When triclinic Ca4P6O19 [P-1] is calculated with r2SCAN meta-GGA, the cell volume per atom is 12.9 Å³/atom.
When Sr2Ag7Ga [P-4m2] is calculated with r2SCAN meta-GGA, the cell volume per atom is 23.0 Å³/atom.
When tetragonal AuCsBr2Cl [I4/mmm] is calculated with r2SCAN+rVV10, the cell volume per atom is 31.9 Å³/atom.
We ran r2SCAN+rVV10 on orthorhombic AuCuCsS2 [Cmme] and found that its cell volume per atom is 24.8 Å³/atom.
When monoclinic Ga2RuMg8 [C2/m] is calculated with r2SCAN meta-GGA, the cell volume per atom is 19.4 Å³/atom.
Experimentally, Y4Si2O7S3 (I41/amd) has a volume of 14.46 Å³/atom (100 K, diffraction). We ran r2SCAN meta-GGA on Y4Si2O7S3 [I41/amd] and found that its cell volume per atom is 14.5 Å³/atom.
Experimentally, Ga6Fe6Sc (Immm) has a volume of 13.99 Å³/atom (diffraction). When orthorhombic Ga6Fe6Sc [Immm] is calculated with r2SCAN meta-GGA, the cell volume per atom is 13.8 Å³/atom.
We ran r2SCAN meta-GGA on tetragonal Ir2CrV [P4/mmm] and found that its cell volume per atom is 13.6 Å³/atom.
When orthorhombic ZnCoSc [Pnma] is calculated with r2SCAN meta-GGA, the cell volume per atom is 15.4 Å³/atom.
When orthorhombic GaPdZr [Pnma] is calculated with r2SCAN meta-GGA, the cell volume per atom is 17.6 Å³/atom.
We ran r2SCAN+U on rhombohedral CoSr4O6 [R-3c] and found that its cell volume per atom is 14.3 Å³/atom.
We ran r2SCAN meta-GGA on tetragonal SnPt2SrGe [P4/nmm] and found that its cell volume per atom is 21.2 Å³/atom.
When monoclinic ZrAgKSe3 [P2_1/m] is calculated with r2SCAN+rVV10, the cell volume per atom is 25.4 Å³/atom.
When hexagonal GaHfCu2 [P6_3/mmc] is calculated with r2SCAN meta-GGA, the cell volume per atom is 14.8 Å³/atom.
We ran r2SCAN meta-GGA on Na2MoF8 [P1] and found that its cell volume per atom is 12.7 Å³/atom.
We ran r2SCAN meta-GGA on orthorhombic CaAsF10B [Pnma] and found that its cell volume per atom is 12.4 Å³/atom.